Computed values

Task: estimate the GFN1-xTB (tight binding) result for Si3Sn (space group P-4m2) (-1.6% biaxial strain in the (001) plane).
Answer: average volume per atom 23.7 A^3/atom

Task: estimate the PBE+D3(BJ) result for AuBr (space group P4_2/ncm) (-2% uniaxial strain along [100]).
Answer: calculated minimum direct energy gap 1.495 eV

Q: What does PET-MAD-S 1.6 (machine-learned potential) give for HfWTi2Si4 (space group Pm) (+1.6% uniaxial strain along [100])?
A: The average volume per atom is 15.1 A^3/atom.

Q: What does PBE+U give for Mn2Cr3FeO8 (space group R-3m)?
A: The largest on-site spin moment is 4.540 μ_B.

Q: What does GGA-PBE give for CdMgHg2STe3 (space group Pmm2)?
A: The energy per atom referenced to the Pm atomic arrangement is -26.88 meV atom⁻¹.

Q: What does GGA-PBEsol give for CdScGaC2 (space group P-4m2) (on the lattice of MgScGaC2)?
A: The minimum optical phonon frequency ω_min at the Γ point (imaginary modes negative) is -81.12 cm^-1.

Q: What does r²SCAN give for BaHI (space group P4/nmm) (+2.25% shear strain between [100] and [001])?
A: The direction-averaged hole mass m_h (harmonic mean) is 0.726 m_0.

Q: What does GGA-PBE give for BaNi4PbSi2 (space group P-6m2) (remark: doubtful: it includes the strain energy of another functional's geometry)?
A: The E_form is -0.26 eV/atom.

Task: estimate the GGA-PBEsol result for LaFeSi (space group P4/nmm) (+1% uniaxial strain along [110], other dimensions held) (remark: without LO-TO splitting).
Answer: maximum zone-center phonon frequency (no LO-TO splitting) 383 cm^-1

Task: estimate the GGA-PBE result for TaVN2 (space group Pmm2) (-1% uniaxial strain along [100]).
Answer: a-axis length 2.761 Å, lattice constant b 2.874 Å, c lattice constant 4.932 Å, calculated density 11.03 g/cm^3, mean distance to the closest neighbouring atom 2.138 Å and minimum distance from N to its nearest neighbors 2.123 Å

Q: What does GGA-PBEsol give for LiLaSn2O6 (space group P4/mmm) (remark: doubtful)?
A: The direction-averaged hole mass m_h (harmonic mean) is 2.012 m_0.

Task: estimate the HSE result for HfPtS4 (space group P2/m) (-1.2% biaxial strain in the (100) plane).
Answer: calculated E_g 1.39 eV

Task: estimate the DFT-LDA result for Ni (space group Fm-3m) (+1.5% biaxial strain in the (111) plane).
Answer: mean density of states in a window of roughly ±0.2 eV centred on E_F 1.711 states/eV per atom, mean Fermi velocity ⟨v_F⟩ 2.814 10⁵ m/s, DOS spin polarization near E_F -79.79 % and largest on-site spin moment 0.646 μ_B
In experiments on unstrained Ni (fcc, Fm-3m), the ordered moment is 0.6 μB (for Ni, 0 K, neutron diffraction).

Task: estimate the PBE+D3(BJ) result for Janus SnSSe (space group P3m1).
Answer: direction-averaged hole mass m_h (harmonic mean) 0.691 m_0, modulus of rigidity (Hill average) 21.67 GPa, Young's modulus E in the Hill approximation 54.03 GPa, elastic stiffness coefficient c11 114.5 GPa and elastic stiffness coefficient c12 30.95 GPa

Task: estimate the rev-vdW-DF2 result for Pt2SnSi (space group Pmn2_1).
Answer: mean density of states in a window of roughly ±0.2 eV centred on E_F 0.306 states/eV per atom

Q: What does r²SCAN give for AlGa3Sb4 (space group P-43m)?
A: The calculated minimum direct energy gap is 0.445 eV.

Task: estimate the GGA-PBEsol result for MoSi4C5 (space group P3m1) (+0.8% uniaxial strain along [11-20]).
Answer: a-axis length 3.094 Å, c lattice constant 13.08 Å, calculated density 4.088 g/cm^3, mean distance to the closest neighbouring atom 1.901 Å, minimum distance from C to its nearest neighbors 1.886 Å and longest C–neighbour distance in the first coordination sphere 2.089 Å

Q: What does PET-MAD-S 1.6 (machine-learned potential) give for BaSrO2 (space group R-3m) (+0.75% shear strain between [0001] and [11-20])?
A: The minimum optical phonon frequency ω_min at the Γ point (imaginary modes negative) is 76.70 cm^-1.

Q: What does r²SCAN give for CaCu5-type SrCu5 (+1.5% biaxial strain in the (0001) plane)?
A: The average volume per atom is 16.0 A^3/atom.
As measured, unstrained SrCu5 (P6/mmm) has a volume of 16.21 Å³/atom (diffraction).

Task: estimate the r²SCAN result for zinc-blende ZnS (remark: doubtful: it includes the strain energy of another functional's geometry).
Answer: ΔE relative to R3m -0.75 meV atom⁻¹

Q: What does GGA-PBE give for Pb2SnTiO6 (space group R3m)?
A: The average volume per atom is 13.5 A^3/atom.

Task: estimate the GGA-PBEsol result for LaSi2NbO8 (space group I-4m2) (+2.4% biaxial strain in the (100) plane).
Answer: c lattice constant 6.130 Å, calculated density 4.715 g/cm^3, mean distance to the closest neighbouring atom 1.752 Å, minimum distance from Si to its nearest neighbors 1.650 Å, longest Si–neighbour distance in the first coordination sphere 1.681 Å and out-of-plane strain normal to (100) -1.216 %

Task: estimate the DFT-LDA result for PbGeMo2Te6 (space group R3).
Answer: mean density of states in a window of roughly ±0.2 eV centred on E_F 0.584 states/eV per atom, DOS spin polarization near E_F 56.42 % and largest on-site spin moment 1.637 μ_B

Q: What does MACE-MPA-0 (machine-learned potential) give for Fe2PtNi2 (space group Cm) (+3% biaxial strain in the (001) plane, other dimensions held)?
A: The energy difference ΔE with respect to the unstrained lattice is 26.70 meV atom⁻¹ and the mean in-plane stress (negative in compression) is 10.65 GPa.

Task: estimate the MACE-MPA-0 (machine-learned potential) result for W2Mo3N5 (space group P-6m2) (+1.6% uniaxial strain along [0001]).
Answer: energy difference ΔE with respect to the unstrained lattice 6.159 meV atom⁻¹ and axial stress under uniaxial loading (tensile positive) 12.45 GPa

Task: estimate the r²SCAN result for wurtz-stannite Li2CdSnS4 (+3.6% biaxial strain in the (001) plane).
Answer: minimum optical phonon frequency ω_min at the Γ point (imaginary modes negative) 44.76 cm^-1, mean clamped-ion dielectric constant 4.526 and directionally averaged long-wavelength refractive index 2.127

Task: estimate the GGA-PBEsol result for Ta3AlC (space group Pm-3m).
Answer: minimum optical phonon frequency ω_min at the Γ point (imaginary modes negative) 132.7 cm^-1

Task: estimate the GGA-PBE result for YNbO2S2 (space group P-4m2).
Answer: E_form -1.61 eV/atom

Task: estimate the mBJ result for Sc5AlN6 (space group C2/m) (+1.5% uniaxial strain along [100]).
Answer: calculated E_g 1.15 eV

Task: estimate the PW91 result for Zr4Si3Ge (space group P2/m).
Answer: mean density of states in a window of roughly ±0.2 eV centred on E_F 0.412 states/eV per atom

Task: estimate the PET-OMAD-S (machine-learned potential) result for WMoSi4 (space group P2) (-0.8% biaxial strain in the (001) plane).
Answer: energy difference ΔE with respect to the unstrained lattice 2.479 meV atom⁻¹ and mean in-plane stress (negative in compression) -3.780 GPa

Task: estimate the MACE-MPA-0 (machine-learned potential) result for YGa2Al3N6 (space group P3m1).
Answer: E_form -1.04 eV/atom